DFT results

optB88-vdW//rev-vdW-DF2 run on Mo3Al [Pm-3n, cubic], (211)-oriented surface, outer planes as cut: Al2Mo2/Mo2/Mo2/Al2Mo2 at depths of 0.0/0.5/1.5/2.0 Å (remark: not checked against measurements) finished: electron work function = 4.15 eV
RPBE//rev-vdW-DF2 run on PtSi [Pnma], (101) surface, outer planes as cut: Pt/Pt/Si/Si at depths of 0.0/0.1/0.2/0.9 Å, axes: 5.7 × 3.6 × 6.0 Å (remark: not checked against measurements) finished: electron work function = 4.85 eV; vs measured: PtSi (Pnma): work function 5.4 eV (300 K)
LDA on rescaled PBEsol geometries run on RuAl [Pm-3m, cubic], (3 2 -1) facet, unreconstructed, vicinal to (110) (remark: not checked against measurements) finished: electron work function = 4.87 eV
r²SCAN+rVV10//rev-vdW-DF2 run on HfSi [Pnma, orthorhombic], (201)-oriented surface, outer planes as cut: Hf/HfSi/Si/Si at depths of 0.0/0.6/1.2/1.5 Å, axes: 6.9 × 3.8 × 5.2 Å (remark: not checked against measurements) finished: electron work function = 4.26 eV
DFT (PBEsol) run on NiSi2, (111)-oriented surface, fluorite structure, unreconstructed, terrace ending in a whole Si-Ni-Si layer (remark: not checked against measurements) finished: electron work function = 4.57 eV
RPBE//rev-vdW-DF2 run on Mo5Si3 [I4/mcm], (101) surface, outer planes as cut: Mo/MoSi/Mo/Si at depths of 0.0/0.1/0.2/0.5 Å, axes: 9.7 × 9.7 × 4.9 Å (remark: not checked against measurements) finished: electron work function = 3.97 eV
RPBE on rescaled PBEsol geometries run on W [Im-3m, cubic], (5 5 -2) facet, unreconstructed, vicinal to (110) (remark: not checked against measurements) finished: electron work function = 4.21 eV
DFT (PBEsol) run on Ru(0001) with Sn on 1/4 of the lattice sites of the first layer (remark: the added element's arrangement is assumed) finished: electron work function = 4.64 eV
r²SCAN+rVV10//rev-vdW-DF2 run on ScSi [Cmcm], (001) surface, axes: 4.0 × 9.9 × 3.7 Å (remark: not checked against measurements) finished: electron work function = 3.76 eV
optB88-vdW//rev-vdW-DF2 run on TiSi [Pnma, orthorhombic], (110)-oriented surface, outer planes as cut: Ti/Ti/Si/Si at depths of 0.0/0.5/0.9/1.2 Å, axes: 6.5 × 3.6 × 5.0 Å (remark: not checked against measurements) finished: electron work function = 3.68 eV
RPBE//rev-vdW-DF2 run on VSi2 [P6222], (11-22) surface, outer planes as cut: VSi2/VSi2/VSi/Si at depths of 0.0/0.3/0.6/0.7 Å (remark: not checked against measurements) finished: electron work function = 4.43 eV; vs measured: VSi2 (P6222): work function 3.2 eV (298 K)
rev-vdW-DF2 run on ZrAl3 [I4/mmm, tetragonal], (001)-oriented surface, outer planes as cut: Al2/Zr/Al/Al2 at depths of 0.0/2.1/2.2/4.3 Å, axes: 4.0 × 4.0 × 17.3 Å (remark: not checked against measurements) finished: electron work function = 4.42 eV; vs measured: ZrAl3 (phase not stated): work function 3.31 eV (1400 K, approximate)
r²SCAN+rVV10//rev-vdW-DF2 run on Ni2Al3 [P-3m1, trigonal], (01-11)-oriented surface, outer planes as cut: Al/Ni/Al/Ni at depths of 0.0/0.4/0.9/1.4 Å, axes: 4.0 × 4.0 × 4.9 Å (remark: not checked against measurements) finished: electron work function = 4.45 eV
RPBE//rev-vdW-DF2 run on NbSi2 [P6422], (0001) surface (remark: not checked against measurements) finished: electron work function = 3.95 eV; vs measured: NbSi2 (P6222): work function 4.18 eV (298 K)
optB88-vdW//rev-vdW-DF2 run on NiAl [Pm-3m, cubic], (111)-oriented surface, outer planes as cut: Al/Ni/Al/Ni at depths of 0.0/0.8/1.7/2.5 Å (remark: not checked against measurements) finished: electron work function = 4.52 eV; vs measured: NiAl (CsCl structure (B2), Pm-3m): work function 4.81 eV ((110) face, photoemission low-energy cutoff)
rev-vdW-DF2 run on TiSi2 [Fddd, orthorhombic], (110)-oriented surface, outer planes as cut: Si2/Si2/Ti2/Si2 at depths of 0.0/0.7/1.4/2.1 Å, axes: 4.8 × 8.3 × 8.5 Å (remark: not checked against measurements) finished: electron work function = 4.53 eV; vs measured: TiSi2 (Fddd): work function 4.1 eV
rev-vdW-DF2 run on Rh2Si [Pnma, orthorhombic], (011)-oriented surface, outer planes as cut: Si2/Rh2/Rh2/Rh2 at depths of 0.0/0.1/1.1/1.4 Å, axes: 5.5 × 3.9 × 7.4 Å (remark: not checked against measurements) finished: electron work function = 4.92 eV
RPBE on rescaled PBEsol geometries run on Cu [Fm-3m, cubic], (11 9 -1) facet, unreconstructed, vicinal to (110) (remark: not checked against measurements) finished: electron work function = 4.18 eV
rev-vdW-DF2 run on TiN(111), with a full layer of F in the places of the next N (remark: an idealized termination) finished: electron work function = 4.67 eV
RPBE on rescaled PBEsol geometries run on Mo [Im-3m, cubic], (322)-oriented surface, unreconstructed, vicinal to (211) (remark: not checked against measurements) finished: electron work function = 3.81 eV; vs measured: Mo (Im-3m): work function 4.24 eV (mean of literature values)
r²SCAN+rVV10//rev-vdW-DF2 run on NiSi [Pnma, orthorhombic], (201)-oriented surface, outer planes as cut: Ni/Si/Si/Ni at depths of 0.0/0.4/0.6/1.0 Å, axes: 5.2 × 3.4 × 5.6 Å (remark: not checked against measurements) finished: electron work function = 4.87 eV; vs measured: NiSi (Pnma): work function 4.84 eV
r2SCAN meta-GGA run on PtAl2 [Fm-3m, cubic], (100)-oriented surface, fluorite-type structure, 17.7 Å slab, relaxed in the 1×1 cell, cut between atomic planes 1.47 Å apart, with Pt outermost on one side and Al on the other finished: electron work function (on the side cut with Pt outermost) = 4.34 eV, electron work function (on the side cut with Al outermost) = 3.94 eV
DFT (PBEsol) run on Co [P63/mmc, hexagonal], brittle cleavage along a (0001) sheet of Ga solutes occupying Co lattice sites, 4.78 Ga per nm² or 1 per 4 primitive cells of the plane, neutral cell, cut between atomic planes 1.98 Å apart, with Ga on the relaxed surface after cleaving finished: electron work function (of the face with Ga) = 4.88 eV
r²SCAN+rVV10 run on pseudomorphic Ru monolayer on Ta(110) (remark: the slab's magnetism may be an artefact; the clean slab's structure differs between functionals; the added element's arrangement is assumed) finished: electron work function = 4.37 eV
r²SCAN+rVV10//rev-vdW-DF2 run on MoSi2 [I4/mmm, tetragonal], (110)-oriented surface, axes: 3.2 × 3.2 × 7.9 Å (remark: not checked against measurements) finished: electron work function = 4.21 eV; vs measured: MoSi2 (I4/mmm): work function 4.73 eV
r²SCAN+rVV10//rev-vdW-DF2 run on ZrSi2 [Cmcm, orthorhombic], (131)-oriented surface, outer planes as cut: Si/Zr/Si2/ZrSi at depths of 0.0/0.1/0.2/0.4 Å, axes: 3.7 × 14.8 × 3.7 Å (remark: not checked against measurements) finished: electron work function = 4.35 eV; vs measured: ZrSi2 (Cmcm): work function 3.95 eV
RPBE run on bare cubic TaN(100), distorted (remark: a soft, vacancy-free slab, unlike the real crystal) finished: electron work function = 3.24 eV
rev-vdW-DF2 run on IrSi [Pnma, orthorhombic], (101)-oriented surface, outer planes as cut: Si/Ir2/Ir2/Si at depths of 0.0/0.2/1.9/2.1 Å, axes: 5.6 × 3.3 × 6.3 Å (remark: not checked against measurements) finished: electron work function = 5.10 eV; vs measured: IrSi (Pnma): work function 5.08 eV (photoemission in UHV)
RPBE//rev-vdW-DF2 run on RhSi [Pnma], (102) surface, outer planes as cut: Rh/Rh/Si/Rh at depths of 0.0/0.5/1.1/1.4 Å, axes: 5.6 × 3.1 × 6.4 Å (remark: not checked against measurements) finished: electron work function = 4.12 eV
RPBE on rescaled PBEsol geometries run on CoSi2, (375)-oriented surface, fluorite structure, unreconstructed, terrace ending in a whole Si-Co-Si layer, vicinal to (111), second lowest-energy edge termination in PBEsol at midway chemical potentials, whose least coordinated atom is Si with 5 neighbours, stoichiometric (remark: not checked against measurements) finished: electron work function = 4.75 eV
optB88-vdW//rev-vdW-DF2 run on CuAl [C2/m, monoclinic], (110)-oriented surface, outer planes as cut: Cu/Al/Al/Al at depths of 0.0/0.5/0.9/1.4 Å, axes: 12.1 × 4.1 × 6.9 Å (remark: not checked against measurements) finished: electron work function = 4.51 eV
RPBE run on Ir(111) finished: electron work function = 5.31 eV